Sb₈Te₄SeS₇ [No. 6] was studied in PBE+D3(BJ), where its harmonic average of the effective mass of holes over crystal directions equals 0.513 m0 and its alloy formation enthalpy from the Pm parent compounds Sb₈Se₅S₇ and Sb₈Te₅S₇ equals -0.484 meV per atom. CaF2-type nickel disilicide was studied in DFT (PBE), where its density of electronic states g(E) within roughly 0.2 eV on either side of the Fermi level equals 0.304 states/eV per atom and its average Fermi velocity equals 6.852 10⁵ m/s. Within MACE-MPA-0 (machine-learned potential), a neutral N vacancy (V_N) (site 7 of 8) in InGa₇N₈ (indium gallium nitride) [No. 156] (48-atom cell, from the pure elements) is found to have a formation energy of 3.38 eV. the rh-indium(III) oxide(0001) surface (9.8 Å film) was studied in HSE06@PBE, where its VBM depth below vacuum equals 7.57 eV. Experimentally, In2O3 (Ia-3) has an ionisation energy of 8.15 eV. An ultrathin sheet of PdBr₂ (palladium bromide) [No. 166] (1 layer) was studied in DFT (r2SCAN) (remark: doubtful: it includes the strain energy of another functional's geometry), where its formation energy per atom equals -0.31 eV per atom. Within DFT (PBEsol), the Ag₂GeS₃(100) surface [No. 36] (5.8 Å film) is found to have a mean nearest-neighbour distance of 2.286 Å, a slab thickness between the outermost nuclei of 3.860 Å and a shortest interatomic contact of 2.193 Å. HfGeSi₂N₄O₂ [No. 1] was studied in DFT (LDA), where its volume equals 13.7 Å^3/atom. the L10 iron palladium(110) surface (5.7 Å film) was studied in BLYP (remark: doubtful: it includes the strain energy of another functional's geometry), where its surface energy σ equals 1.33 J m-2. A Ga-for-Zn substitution (Ga_Zn) in intermetallic ZnAl₂ [No. 164] (under -3% of biaxial strain in the (0001) plane ({111} on the underlying cubic axes), 1 in 9) was studied in LAK (remark: doubtful: it includes the strain energy of another functional's geometry), where its energy of substitution equals 0.20 eV. A neutral Ta vacancy (V_Ta) in alpha-tantalum hemicarbide [No. 164] (under -1.5% of biaxial strain in the (0001) plane, 27-atom cell) was studied in DFT (PBE), where its density of electronic states g(E) within roughly 0.4 eV on either side of the Fermi level equals 0.378 states/eV per atom. Within GW (G0W0@PBE), Ca₃AsBr₃ [No. 221] is found to have a calculated VBM–CBM gap of 3.17 eV. A neutral Li interstitial in NbS2Cl2 [C2/m] (30-atom cell) was studied in hybrid DFT (HSE06), where its calculated maximum bandgap in the neighbourhood of the Fermi energy equals 1.454 eV and its maximum local spin moment equals 0.084 μ_B. Experiment gives undoped NbS2Cl2 (C2/m) a band gap of 1.89 eV (single crystal, 298 K, indirect, optical absorption). bcc Fe [Im-3m] was studied in PW91, where its magnetization M equals 2.16 Bohr magnetons per atom. As measured, it has a saturation moment per atom of 2.22 μB (from saturation magnetisation). Within HSE06@PBE, the (100) surface plane of HfO₂ (hafnia) [No. 29] (10.4 Å film) is found to have a calculated VBM–CBM gap of 5.99 eV. Experimentally, bulk HfO2 (phase not stated) has a band gap of 5.8 eV (approximate). The (11-20) surface plane of VN (vanadium nitride) [No. 186] (7.4 Å film) was studied in PET-OMat-S (machine-learned potential), where its surface energy σ equals 1.27 J m-2. The (010) surface of GaAlB2N4 [Cm] (5.7 Å film) was studied in PBE+D3(BJ), where its VBM depth below vacuum equals 5.42 eV. An ultrathin sheet of AlGaPBr was studied in DFT (PBEsol), where its E_vac − E_CBM equals 4.93 eV. A F-for-O substitution (F_O) (next to 2 W) in WO₃ (tungsten(VI) oxide) [No. 63] (16.7% F) was studied in DFT (PBEsol), where its calculated maximum bandgap in the neighbourhood of the Fermi energy equals 0.634 eV and its calculated HOMO-LUMO energy gap ΔEHL equals 0.000 eV. In the lab, undoped WO3 (phase not stated) shows a band gap of 2.6 eV (direct). Al₄PSb₂As [No. 82] was studied in MACE-MPA-0 (machine-learned potential), where its longitudinal acoustic velocity (polycrystalline average) equals 5.403 km/s, its transverse wave speed cT in a polycrystalline solid equals 2.939 km/s and its Debye temperature from elastic wave velocities equals 332.1 K. A neutral Ge vacancy (V_Ge) in Si₄C₃Ge [No. 215] (64-atom cell, from the pure elements) was studied in DFT (PBE) (remark: doubtful), where its formation energy equals 0.34 eV. Within revPBE, a (0001)-cut slab of Co (cobalt) (about 14 Å thick) is found to have a calculated VBM–CBM gap of 0.00 eV. A (100)-cut slab of Zr₃Si₂ (zirconium silicide) (about 11 Å thick, with As for the outermost Si) was studied in DFT (PBE), where its calculated VBM–CBM gap equals 0.00 eV. Within HSE06@PBE, the (001) surface plane of BaAg₂SnSe₄ (barium silver tin selenide) [No. 23] (12.9 Å film) is found to have an E_vac − E_CBM of 4.04 eV. Within DFT (PBE), the fcc palladium(111) surface (13.4 Å film) is found to have a work function of 5.25 eV. Measurements on it find a work function of 5.55 eV ((111) face).